Simulation summary

According to GGA-PBEsol, Sn3CGe2 in No. 8 has a volume of 23.9 Å³/atom. At the DFT-LDA level, rocksalt SiC shows a volume of 8.0 Å³/atom. In experiments on SiC (24-layer polytype, R3m), the volume is 10.37 Å³/atom (diffraction). At the DFT-LDA level, Sn2PbSi in No. 25 ((001) plane strained biaxially by +1.5%) shows a volume of 30.7 Å³/atom. According to PET-OMat-S (machine-learned potential), VRe3P4 in No. 25 has a volume of 14.0 Å³/atom.